Simulation summary

Within Boltzmann equation in the hybrid HSE06, AlVO3 (aluminum vanadium oxide) (#148) (temperature: 300) (remark: without scattering by spins) is found to have a mean phonon thermal conductivity at room temperature from Boltzmann transport with the HSE06 hybrid functional of 21.60 W m⁻¹ K⁻¹, a phonon thermal conductivity κph in the direction where it is lowest, from the Boltzmann equation with HSE06 at room temperature of 20.70 W m⁻¹ K⁻¹ and an anisotropy factor κ_lat(max)/κ_lat(min) at room temperature from the BTE with the HSE06 hybrid functional of 1.11.
Within Boltzmann equation in the hybrid HSE06, BaGa4O7 (barium gallium oxide) (#15) (temperature: 300) is found to have a mean phonon thermal conductivity at room temperature from Boltzmann transport with the HSE06 hybrid functional of 5.10 W m⁻¹ K⁻¹, a phonon thermal conductivity κph in the direction where it is lowest, from the Boltzmann equation with HSE06 at room temperature of 4.22 W m⁻¹ K⁻¹, an anisotropy factor κ_lat(max)/κ_lat(min) at room temperature from the BTE with the HSE06 hybrid functional of 1.59, an average phonon linewidth-to-frequency ratio at room temperature from the Boltzmann transport equation with HSE06 of 1.70 % and an off-diagonal fraction κOD/κL at room temperature from phonon Boltzmann transport at the HSE06 level of 7.51 %.
Pb2PtO4 (lead platinum oxide) (#135) (temperature: 300) was studied in Boltzmann equation in the hybrid HSE06, where its mean phonon thermal conductivity at room temperature from Boltzmann transport with the HSE06 hybrid functional equals 3.59 W m⁻¹ K⁻¹, its phonon thermal conductivity κph in the direction where it is lowest, from the Boltzmann equation with HSE06 at room temperature equals 2.28 W m⁻¹ K⁻¹, its anisotropy factor κ_lat(max)/κ_lat(min) at room temperature from the BTE with the HSE06 hybrid functional equals 2.71, its average phonon linewidth-to-frequency ratio at room temperature from the Boltzmann transport equation with HSE06 equals 2.17 % and its off-diagonal fraction κOD/κL at room temperature from phonon Boltzmann transport at the HSE06 level equals 5.80 %.
LaTiSbO6 (P312) (temperature: 300) was studied in Boltzmann equation in the hybrid HSE06, where its mean phonon thermal conductivity at room temperature from Boltzmann transport with the HSE06 hybrid functional equals 5.30 W m⁻¹ K⁻¹, its phonon thermal conductivity κph in the direction where it is lowest, from the Boltzmann equation with HSE06 at room temperature equals 4.41 W m⁻¹ K⁻¹, its anisotropy factor κ_lat(max)/κ_lat(min) at room temperature from the BTE with the HSE06 hybrid functional equals 1.30, its average phonon linewidth-to-frequency ratio at room temperature from the Boltzmann transport equation with HSE06 equals 1.87 % and its off-diagonal fraction κOD/κL at room temperature from phonon Boltzmann transport at the HSE06 level equals 4.30 %.
Within Boltzmann equation in the hybrid HSE06, Cs2NaGaF6 (R-3m) (temperature: 300) is found to have a mean phonon thermal conductivity at room temperature from Boltzmann transport with the HSE06 hybrid functional of 0.89 W m⁻¹ K⁻¹, a phonon thermal conductivity κph in the direction where it is lowest, from the Boltzmann equation with HSE06 at room temperature of 0.81 W m⁻¹ K⁻¹, an anisotropy factor κ_lat(max)/κ_lat(min) at room temperature from the BTE with the HSE06 hybrid functional of 1.14, an average phonon linewidth-to-frequency ratio at room temperature from the Boltzmann transport equation with HSE06 of 6.10 % and an off-diagonal fraction κOD/κL at room temperature from phonon Boltzmann transport at the HSE06 level of 25.00 %.
ScInS3 (R3c) (temperature: 300) was studied in Boltzmann equation in the hybrid HSE06, where its mean phonon thermal conductivity at room temperature from Boltzmann transport with the HSE06 hybrid functional equals 2.95 W m⁻¹ K⁻¹, its smallest eigenvalue of the HSE06 κl tensor at room temperature equals 2.69 W m⁻¹ K⁻¹, its anisotropy factor κ_lat(max)/κ_lat(min) at room temperature from the BTE with the HSE06 hybrid functional equals 1.29, its average phonon linewidth-to-frequency ratio at room temperature from the Boltzmann transport equation with HSE06 equals 3.19 % and its off-diagonal fraction κOD/κL at room temperature from phonon Boltzmann transport at the HSE06 level equals 12.10 %.
Within Boltzmann equation in the hybrid HSE06, hexagonal YGaO3 (P63cm) (temperature: 300) is found to have a mean phonon thermal conductivity at room temperature from Boltzmann transport with the HSE06 hybrid functional of 10.32 W m⁻¹ K⁻¹, a phonon thermal conductivity κph in the direction where it is lowest, from the Boltzmann equation with HSE06 at room temperature of 8.75 W m⁻¹ K⁻¹, an anisotropy factor κ_lat(max)/κ_lat(min) at room temperature from the BTE with the HSE06 hybrid functional of 1.54, an average phonon linewidth-to-frequency ratio at room temperature from the Boltzmann transport equation with HSE06 of 2.99 % and an off-diagonal fraction κOD/κL at room temperature from phonon Boltzmann transport at the HSE06 level of 7.87 %.
Within Boltzmann equation in the hybrid HSE06, Mg6SeS5 (C2/m) (temperature: 300) is found to have a mean phonon thermal conductivity at room temperature from Boltzmann transport with the HSE06 hybrid functional of 5.82 W m⁻¹ K⁻¹, a phonon thermal conductivity κph in the direction where it is lowest, from the Boltzmann equation with HSE06 at room temperature of 5.46 W m⁻¹ K⁻¹, an anisotropy factor κ_lat(max)/κ_lat(min) at room temperature from the BTE with the HSE06 hybrid functional of 1.16 and an average phonon linewidth-to-frequency ratio at room temperature from the Boltzmann transport equation with HSE06 of 1.97 %.
ordered Hg0.5Zn0.5SnAs2 (#82) (temperature: 300) was studied in Boltzmann equation in the hybrid HSE06+D3 (remark: k-mesh untested), where its mean phonon thermal conductivity at room temperature from Boltzmann transport with the HSE06 hybrid functional equals 4.60 W m⁻¹ K⁻¹, its phonon thermal conductivity κph in the direction where it is lowest, from the Boltzmann equation with HSE06 at room temperature equals 4.12 W m⁻¹ K⁻¹ and its anisotropy factor κ_lat(max)/κ_lat(min) at room temperature from the BTE with the HSE06 hybrid functional equals 1.17.
LuWO4 (lutetium tungsten oxide) (#13) (temperature: 300) was studied in Boltzmann equation in the hybrid HSE06 (remark: without scattering by spins, k-mesh untested), where its mean phonon thermal conductivity at room temperature from Boltzmann transport with the HSE06 hybrid functional equals 5.71 W m⁻¹ K⁻¹, its phonon thermal conductivity κph in the direction where it is lowest, from the Boltzmann equation with HSE06 at room temperature equals 3.69 W m⁻¹ K⁻¹ and its anisotropy factor κ_lat(max)/κ_lat(min) at room temperature from the BTE with the HSE06 hybrid functional equals 1.89.
Within Boltzmann equation in the hybrid HSE06, ordered HgSn0.5Si0.5As2 (#82) (temperature: 300) (remark: without scattering by electrons, k-mesh untested) is found to have a mean phonon thermal conductivity at room temperature from Boltzmann transport with the HSE06 hybrid functional of 1.35 W m⁻¹ K⁻¹, a phonon thermal conductivity κph in the direction where it is lowest, from the Boltzmann equation with HSE06 at room temperature of 1.25 W m⁻¹ K⁻¹ and an anisotropy factor κ_lat(max)/κ_lat(min) at room temperature from the BTE with the HSE06 hybrid functional of 1.13.
Mo2O3 (R-3c) (temperature: 300) was studied in Boltzmann equation in the hybrid HSE06 (remark: without scattering by spins, k-mesh untested), where its mean phonon thermal conductivity at room temperature from Boltzmann transport with the HSE06 hybrid functional equals 8.42 W m⁻¹ K⁻¹, its phonon thermal conductivity κph in the direction where it is lowest, from the Boltzmann equation with HSE06 at room temperature equals 4.58 W m⁻¹ K⁻¹ and its anisotropy factor κ_lat(max)/κ_lat(min) at room temperature from the BTE with the HSE06 hybrid functional equals 3.51.
MgAl2O4 spinel (#227) (temperature: 300) was studied in Boltzmann equation in the hybrid HSE06, where its mean phonon thermal conductivity at room temperature from Boltzmann transport with the HSE06 hybrid functional equals 36.16 W m⁻¹ K⁻¹, its phonon thermal conductivity κph in the direction where it is lowest, from the Boltzmann equation with HSE06 at room temperature equals 36.16 W m⁻¹ K⁻¹, its anisotropy factor κ_lat(max)/κ_lat(min) at room temperature from the BTE with the HSE06 hybrid functional equals 1.00, its average phonon linewidth-to-frequency ratio at room temperature from the Boltzmann transport equation with HSE06 equals 0.79 % and its off-diagonal fraction κOD/κL at room temperature from phonon Boltzmann transport at the HSE06 level equals 3.45 %. When MgAl2O4 (Fd-3m) is measured, the thermal conductivity is 0.15 W/(cm K) (spinel, single crystal, 298 K).
ordered MgSn0.5Ge0.5N2 (#7) (temperature: 300, grain: 20) was studied in Boltzmann equation in the hybrid HSE06, where its mean phonon thermal conductivity at room temperature from Boltzmann transport with the HSE06 hybrid functional equals 45.47 W m⁻¹ K⁻¹, its phonon thermal conductivity κph in the direction where it is lowest, from the Boltzmann equation with HSE06 at room temperature equals 42.46 W m⁻¹ K⁻¹, its anisotropy factor κ_lat(max)/κ_lat(min) at room temperature from the BTE with the HSE06 hybrid functional equals 1.13, its average phonon linewidth-to-frequency ratio at room temperature from the Boltzmann transport equation with HSE06 equals 0.42 %, its off-diagonal fraction κOD/κL at room temperature from phonon Boltzmann transport at the HSE06 level equals 0.29 % and its average lattice thermal conductivity at room temperature for a grain size of 20 nm (HSE06) equals 6 W m⁻¹ K⁻¹.
MgFeCrO4 (magnesium iron chromium oxide) (#74) (temperature: 300) was studied in Boltzmann equation in the hybrid HSE06 (remark: without scattering by spins), where its mean phonon thermal conductivity at room temperature from Boltzmann transport with the HSE06 hybrid functional equals 30.80 W m⁻¹ K⁻¹, its phonon thermal conductivity κph in the direction where it is lowest, from the Boltzmann equation with HSE06 at room temperature equals 29.88 W m⁻¹ K⁻¹ and its anisotropy factor κ_lat(max)/κ_lat(min) at room temperature from the BTE with the HSE06 hybrid functional equals 1.08.
Within Boltzmann equation in the hybrid HSE06, GaSiO3 (#4) (temperature: 300) is found to have a mean phonon thermal conductivity at room temperature from Boltzmann transport with the HSE06 hybrid functional of 3.58 W m⁻¹ K⁻¹, a phonon thermal conductivity κph in the direction where it is lowest, from the Boltzmann equation with HSE06 at room temperature of 2.90 W m⁻¹ K⁻¹, an anisotropy factor κ_lat(max)/κ_lat(min) at room temperature from the BTE with the HSE06 hybrid functional of 1.47, a mean relative phonon linewidth at room temperature (HSE06) of 2.3 % and an off-diagonal fraction κOD/κL at room temperature from phonon Boltzmann transport at the HSE06 level of 10.32 %.
Within Boltzmann equation in the hybrid HSE06, Cu2HgSiTe2Se2 (#5) (temperature: 300) is found to have a mean phonon thermal conductivity at room temperature from Boltzmann transport with the HSE06 hybrid functional of 1.58 W m⁻¹ K⁻¹, a phonon thermal conductivity κph in the direction where it is lowest, from the Boltzmann equation with HSE06 at room temperature of 1.32 W m⁻¹ K⁻¹, an anisotropy factor κ_lat(max)/κ_lat(min) at room temperature from the BTE with the HSE06 hybrid functional of 1.31, an average phonon linewidth-to-frequency ratio at room temperature from the Boltzmann transport equation with HSE06 of 3.40 % and an off-diagonal fraction κOD/κL at room temperature from phonon Boltzmann transport at the HSE06 level of 5.45 %.
Within Boltzmann equation in the hybrid HSE06, CaNb4O10 (calcium niobium oxide) (#1) (temperature: 300) is found to have a mean phonon thermal conductivity at room temperature from Boltzmann transport with the HSE06 hybrid functional of 3.21 W m⁻¹ K⁻¹, a phonon thermal conductivity κph in the direction where it is lowest, from the Boltzmann equation with HSE06 at room temperature of 2.65 W m⁻¹ K⁻¹, an anisotropy factor κ_lat(max)/κ_lat(min) at room temperature from the BTE with the HSE06 hybrid functional of 1.35, an average phonon linewidth-to-frequency ratio at room temperature from the Boltzmann transport equation with HSE06 of 2.49 % and an off-diagonal fraction κOD/κL at room temperature from phonon Boltzmann transport at the HSE06 level of 16.54 %.
Within Boltzmann equation in the hybrid HSE06, Cd4ZnTe5 (I-4) (temperature: 300) is found to have a mean phonon thermal conductivity at room temperature from Boltzmann transport with the HSE06 hybrid functional of 5.19 W m⁻¹ K⁻¹, a phonon thermal conductivity κph in the direction where it is lowest, from the Boltzmann equation with HSE06 at room temperature of 4.94 W m⁻¹ K⁻¹, an anisotropy factor κ_lat(max)/κ_lat(min) at room temperature from the BTE with the HSE06 hybrid functional of 1.08, a mean relative phonon linewidth at room temperature (HSE06) of 1.7 % and an off-diagonal fraction κOD/κL at room temperature from phonon Boltzmann transport at the HSE06 level of 2.13 %.
Within Boltzmann equation in the hybrid HSE06, AgCuHgGeTe4 (#82) (temperature: 300) is found to have a mean phonon thermal conductivity at room temperature from Boltzmann transport with the HSE06 hybrid functional of 1.37 W m⁻¹ K⁻¹, a phonon thermal conductivity κph in the direction where it is lowest, from the Boltzmann equation with HSE06 at room temperature of 1.36 W m⁻¹ K⁻¹, an anisotropy factor κ_lat(max)/κ_lat(min) at room temperature from the BTE with the HSE06 hybrid functional of 1.03, a mean relative phonon linewidth at room temperature (HSE06) of 4.2 % and a fraction of the lattice thermal conductivity due to wave-like tunneling at room temperature with the HSE06 hybrid functional of 5.60 %.
Ba4Ag2O7 (barium silver oxide) (#14) (temperature: 300) was studied in Boltzmann equation in the hybrid HSE06, where its mean phonon thermal conductivity at room temperature from Boltzmann transport with the HSE06 hybrid functional equals 1.48 W m⁻¹ K⁻¹, its phonon thermal conductivity κph in the direction where it is lowest, from the Boltzmann equation with HSE06 at room temperature equals 1.33 W m⁻¹ K⁻¹, its anisotropy factor κ_lat(max)/κ_lat(min) at room temperature from the BTE with the HSE06 hybrid functional equals 1.33, its average phonon linewidth-to-frequency ratio at room temperature from the Boltzmann transport equation with HSE06 equals 6.51 % and its off-diagonal fraction κOD/κL at room temperature from phonon Boltzmann transport at the HSE06 level equals 23.85 %.
Ag2CdSiS4 (#82) (temperature: 300) was studied in Boltzmann equation in the hybrid HSE06, where its mean phonon thermal conductivity at room temperature from Boltzmann transport with the HSE06 hybrid functional equals 0.77 W m⁻¹ K⁻¹, its phonon thermal conductivity κph in the direction where it is lowest, from the Boltzmann equation with HSE06 at room temperature equals 0.70 W m⁻¹ K⁻¹, its anisotropy factor κ_lat(max)/κ_lat(min) at room temperature from the BTE with the HSE06 hybrid functional equals 1.15, its average phonon linewidth-to-frequency ratio at room temperature from the Boltzmann transport equation with HSE06 equals 5.19 % and its off-diagonal fraction κOD/κL at room temperature from phonon Boltzmann transport at the HSE06 level equals 16.02 %.
Within Boltzmann equation in the hybrid HSE06, chalcopyrite CuGaTe2 (temperature: 300) is found to have a mean phonon thermal conductivity at room temperature from Boltzmann transport with the HSE06 hybrid functional of 9.88 W m⁻¹ K⁻¹, a phonon thermal conductivity κph in the direction where it is lowest, from the Boltzmann equation with HSE06 at room temperature of 9.71 W m⁻¹ K⁻¹, an anisotropy factor κ_lat(max)/κ_lat(min) at room temperature from the BTE with the HSE06 hybrid functional of 1.05, an average phonon linewidth-to-frequency ratio at room temperature from the Boltzmann transport equation with HSE06 of 1.07 % and an off-diagonal fraction κOD/κL at room temperature from phonon Boltzmann transport at the HSE06 level of 1.25 %. Experiment gives it a thermal conductivity of 6.7 W/(m K) (300 K, less the electrons' part, lattice part).
TmAgW2O8 (thulium silver tungsten oxide) (#82) (temperature: 300) was studied in Boltzmann equation in the hybrid HSE06, where its mean phonon thermal conductivity at room temperature from Boltzmann transport with the HSE06 hybrid functional equals 1.58 W m⁻¹ K⁻¹, its phonon thermal conductivity κph in the direction where it is lowest, from the Boltzmann equation with HSE06 at room temperature equals 1.50 W m⁻¹ K⁻¹, its anisotropy factor κ_lat(max)/κ_lat(min) at room temperature from the BTE with the HSE06 hybrid functional equals 1.08, its mean relative phonon linewidth at room temperature (HSE06) equals 4.5 % and its fraction of the lattice thermal conductivity due to wave-like tunneling at room temperature with the HSE06 hybrid functional equals 26.09 %.